{"compound": "MgHgPb2As4", "space_group": "I-4", "method": "GAM", "G_Hill [GPa]": 17.46, "Young's modulus (Voigt–Reuss–Hill average) [GPa]": 44.57, "elastic stiffness constant C11 [GPa]": 47.92, "elastic stiffness constant C12 [GPa]": 25.94, "elastic stiffness constant C13 [GPa]": 25.58, "elastic stiffness constant C33 [GPa]": 49.13}
{"compound": "ZrPd2O6", "space_group": "P-31m", "method": "vdW-DF", "m_h* (harmonic average over directions) [m0]": 1.553, "G_Hill [GPa]": 81.10, "Young's modulus (Voigt–Reuss–Hill average) [GPa]": 210.8, "elastic stiffness constant C11 [GPa]": 292.6, "elastic stiffness constant C12 [GPa]": 131.8}
{"compound": "niobium metal", "method": "AM05", "computed bandgap energy [eV]": 0.00, "experimental value": "band gap = 0 eV (a metal, no gap)"}
{"compound": "orthorhombic TaVO5", "space_group": "No. 26", "system": "+3% (001) biaxial strain", "method": "PBEsol", "atomic volume [Å³/atom]": 16.1, "experimental value": "unstrained TaVO5 (Pnma): volume = 16.19 Å³/atom (diffraction)"}
{"compound": "hexagonal PuZn2", "space_group": "No. 191", "method": "HSE06", "DOS near E_F (about ±0.2 eV) [states/eV per atom]": 0.403, "near-E_F spin polarization [%]": 22.36, "max. atomic spin moment m_s [μ_B]": 5.133}
{"compound": "orthorhombic YAg4Ga", "space_group": "No. 65", "method": "HSE06", "computed bandgap energy [eV]": 0.00}
{"compound": "triclinic Ag2CdBr2I2", "space_group": "No. 1", "method": "HSE06", "computed bandgap energy [eV]": 2.95}
{"compound": "triclinic C18H22N2O4", "space_group": "No. 2", "method": "HSE06+D3", "computed bandgap energy [eV]": 5.39}